Benchmark for Li2Pd3B (P4132)

Volume. Calculations give 12.94 Å³/atom with DFT (r2SCAN). Measurements give 12.83 Å³/atom (diffraction).

Band gap. Calculations give 0.00 eV with DFT (r2SCAN). Measurements give 0 eV (a metal, no gap).